{"formula": "ScGaN2", "sg": "Cm", "case": "[010] axis strained uniaxially by +2%", "xc": "r²SCAN", "lowest optical phonon at the zone centre (negative if imaginary) [cm⁻¹]": 135.9}
{"formula": "HfMo3Se2Te6", "sg": "P3m1", "xc": "r²SCAN+rVV10", "lowest optical phonon at the zone centre (negative if imaginary) [cm⁻¹]": 13.57}
{"formula": "15R-SiC", "sg": "R3m", "case": "+1.6% biaxial strain parallel to (11-20), zero out-of-plane strain", "xc": "Tersoff (force field)", "lowest optical phonon at the zone centre (negative if imaginary) [cm⁻¹]": 191.7}
{"formula": "SnSe", "sg": "P3m1", "case": "keeping the GeSe lattice", "xc": "rVV10", "remark": "doubtful: it relaxed to a cell whose proportions differ from the given one's by over 8%", "lowest optical phonon at the zone centre (negative if imaginary) [cm⁻¹]": 136.1}
{"formula": "SrGaAs", "sg": "P3m1", "xc": "PET-OMat-S+D3(BJ) (machine-learned potential)", "lowest optical phonon at the zone centre (negative if imaginary) [cm⁻¹]": 126.4}
{"formula": "BeZnGe2As4", "sg": "I-4", "case": "shear strain of +2.25% between the [100] and [001] directions", "xc": "PBEsol", "lowest optical phonon at the zone centre (negative if imaginary) [cm⁻¹]": 80.64}
{"formula": "Ba3HfZr2O9", "sg": "P-3m1", "case": "shear strain of +3.38% between the [0001] and [11-20] directions", "xc": "MACE-MPA-0 (machine-learned potential)", "lowest optical phonon at the zone centre (negative if imaginary) [cm⁻¹]": 79.60}
{"formula": "MgAuZn2", "sg": "P4/mmm", "xc": "r²SCAN", "lowest optical phonon at the zone centre (negative if imaginary) [cm⁻¹]": 84.83, "resistivity from phonons at 300 K (in the basal plane) [μΩ cm]": 6.507, "resistivity from phonons at 300 K (along c) [μΩ cm]": 7.114, "electron-phonon coupling constant λ": 0.469, "electrons' mean free path at 300 K [nm]": 13.09}
{"formula": "SrAu2ZnGa", "sg": "I-4m2", "xc": "PBEsol", "lowest optical phonon at the zone centre (negative if imaginary) [cm⁻¹]": 54.81}
{"formula": "Zr6PdSi2", "sg": "P-62m", "xc": "PBEsol", "lowest optical phonon at the zone centre (negative if imaginary) [cm⁻¹]": 109.4, "resistivity from phonons at 300 K (in the basal plane) [μΩ cm]": 113.4, "resistivity from phonons at 300 K (along c) [μΩ cm]": 38.19, "electron-phonon coupling constant λ": 0.570, "electrons' mean free path at 300 K [nm]": 2.439}
{"formula": "Ti2CuAl3", "sg": "R-3m", "case": "biaxial ε_∥ = +2.25%, (11-20) plane", "xc": "MACE-MPA-0 (machine-learned potential)", "lowest optical phonon at the zone centre (negative if imaginary) [cm⁻¹]": 83.25}
{"formula": "Hf2MoIn", "sg": "P4/mmm", "case": "P = 6 GPa", "xc": "PET-OMat-S (machine-learned potential)", "lowest optical phonon at the zone centre (negative if imaginary) [cm⁻¹]": 91.68}
{"formula": "Ti2NiSi", "sg": "P4/mmm", "xc": "SevenNet-l3i5 (machine-learned potential)", "lowest optical phonon at the zone centre (negative if imaginary) [cm⁻¹]": 101.1}
{"formula": "Cu2HgPbS4", "sg": "I-42m", "xc": "vdW-DF-C09", "lowest optical phonon at the zone centre (negative if imaginary) [cm⁻¹]": 35.95}
{"formula": "YZnAsS", "sg": "R-3m", "case": "keeping the YZnPS lattice", "xc": "rVV10", "lowest optical phonon at the zone centre (negative if imaginary) [cm⁻¹]": 37.45}
{"formula": "chalcopyrite CdSnAs2", "case": "biaxial ε_∥ = -0.5%, (100) plane", "xc": "r²SCAN", "lowest optical phonon at the zone centre (negative if imaginary) [cm⁻¹]": 43.71}
{"formula": "SrCuO6I", "sg": "P312", "xc": "PBEsol", "lowest optical phonon at the zone centre (negative if imaginary) [cm⁻¹]": 120.9}
{"formula": "InCuOS", "sg": "R-3m", "xc": "PBEsol", "lowest optical phonon at the zone centre (negative if imaginary) [cm⁻¹]": 49.83}
{"formula": "Ca3In2Ge", "sg": "Cmmm", "xc": "PET-MAD-S 1.6 (machine-learned potential)", "lowest optical phonon at the zone centre (negative if imaginary) [cm⁻¹]": 51.84}
{"formula": "ScInCO", "sg": "R-3m", "xc": "PBEsol", "lowest optical phonon at the zone centre (negative if imaginary) [cm⁻¹]": 67.43}
{"formula": "Cd2SiTe4", "sg": "I-42m", "case": "keeping the Mg2SiTe4 lattice", "xc": "GAM", "lowest optical phonon at the zone centre (negative if imaginary) [cm⁻¹]": 39.43, "mean electronic relative permittivity": 7.949, "long-wavelength refractive index (mean over directions)": 2.820, "birefringence (extraordinary less ordinary index)": -0.015}
{"formula": "Heusler Co2MnGa", "case": "biaxial ε_∥ = -1%, (111) plane", "xc": "PET-OMat-S (machine-learned potential)", "lowest optical phonon at the zone centre (negative if imaginary) [cm⁻¹]": 226.6}
{"formula": "NbIrZn", "sg": "P-6m2", "xc": "PET-MAD-S 1.6 (machine-learned potential)", "lowest optical phonon at the zone centre (negative if imaginary) [cm⁻¹]": -39.44}
{"formula": "KAgRbIrH6", "sg": "F-43m", "xc": "r²SCAN", "lowest optical phonon at the zone centre (negative if imaginary) [cm⁻¹]": -405.5, "mean electronic relative permittivity": 4.336, "long-wavelength refractive index (mean over directions)": 2.082, "birefringence (extraordinary less ordinary index)": 0.000}
{"formula": "rhombohedral LaAlO3", "case": "[0001] axis strained uniaxially by -0.8%", "xc": "PBEsol", "lowest optical phonon at the zone centre (negative if imaginary) [cm⁻¹]": 50.62, "mean lattice thermal conductivity at 300 K [W/(m K)]": 9.283, "lattice thermal conductivity across the c axis at 300 K [W/(m K)]": 8.525, "lattice thermal conductivity along the c axis at 300 K [W/(m K)]": 10.80, "mean lattice thermal conductivity at 300 K with a single isotope of each element [W/(m K)]": 9.292, "measured": "unstrained LaAlO3 (R-3c): thermal conductivity = 0.32 W/(cm K), or 32 W/(m K) (single crystal, substrate at superconducting YBCO bolometer operating temperature), thermal conductivity = 9 W/(m K) (295 K)"}
{"formula": "BeZn3Te4", "sg": "I-42m", "xc": "PBEsol", "lowest optical phonon at the zone centre (negative if imaginary) [cm⁻¹]": 59.48, "mean electronic relative permittivity": 8.631, "long-wavelength refractive index (mean over directions)": 2.938, "birefringence (extraordinary less ordinary index)": -0.014}
{"formula": "W2Mo2S7Se", "sg": "P3m1", "case": "biaxial ε_∥ = -0.75%, (0001) plane", "xc": "HSE06+D3(BJ)", "lowest optical phonon at the zone centre (negative if imaginary) [cm⁻¹]": 24.48}
{"formula": "SnGe2N4", "sg": "Imma", "xc": "PBEsol", "lowest optical phonon at the zone centre (negative if imaginary) [cm⁻¹]": 103.6}
{"formula": "Al2BAs3", "sg": "P3m1", "case": "P = 1.5 GPa", "xc": "PBEsol", "lowest optical phonon at the zone centre (negative if imaginary) [cm⁻¹]": 59.26, "mean lattice thermal conductivity at 300 K [W/(m K)]": 31.11, "lattice thermal conductivity across the c axis at 300 K [W/(m K)]": 33.61, "lattice thermal conductivity along the c axis at 300 K [W/(m K)]": 26.09, "mean lattice thermal conductivity at 300 K with a single isotope of each element [W/(m K)]": 31.30}
{"formula": "Zr6HfAl", "sg": "P-6m2", "xc": "HSE06", "lowest optical phonon at the zone centre (negative if imaginary) [cm⁻¹]": 92.02}
{"formula": "MnAl", "sg": "P4/mmm", "case": "P = 5 GPa", "xc": "rVV10", "lowest optical phonon at the zone centre (negative if imaginary) [cm⁻¹]": 348.1}
{"formula": "BiAsTe3", "sg": "P21/m", "xc": "PET-OMAD-S (machine-learned potential)", "lowest optical phonon at the zone centre (negative if imaginary) [cm⁻¹]": 29.65}